With r²SCAN, we obtain for trigonal Ti₉GaMg₂N₁₂ (#164) a ΔE_f of -1.66 eV per atom.
Calculations on K3W2O7 (I4/mmm) with r²SCAN+rVV10 yield a ΔE_f of -2.37 eV per atom.
With r²SCAN, we obtain for tetragonal MoV₄C₄ (#87) a ΔE_f of -0.52 eV per atom.
With r²SCAN, we obtain for monoclinic Tc₂Re₃Mo₃Zr₄ (#6) a ΔE_f of -0.30 eV per atom.
Calculations on Mo2SiSe2S4 (P-3m1) with optB86b-vdW yield a ΔE_f of -0.75 eV per atom.
Calculations on cubic Y₃S₄ (#220) with r²SCAN yield a ΔE_f of -2.29 eV per atom.
With r²SCAN, we obtain for Co3RhSn3Ge3Te6 (R-3) a ΔE_f of -0.23 eV per atom.
With r²SCAN, we obtain for monoclinic Au₂Pd₅O₈ (#9) (nonmagnetic calculation) a ΔE_f of -0.42 eV per atom.
Calculations on SrFe4O7 (P312) with r²SCAN yield a ΔE_f of -1.95 eV per atom.
Experiment gives USiO4 (I41/amd) a formation enthalpy of -1970 kJ/mol, or -3.403 eV/atom (powder, 298 K, oxide melt solution calorimetry). Calculations on coffinite (uranium(IV) silicate) with r²SCAN+U yield a ΔE_f of -3.41 eV per atom.
With HSE06, we obtain for monoclinic AlInCd₂Cs₂Te₆ (#15) a ΔE_f of -0.82 eV per atom.
With r²SCAN, we obtain for tetragonal RhCoFe₂ (#123) a ΔE_f of -0.22 eV per atom.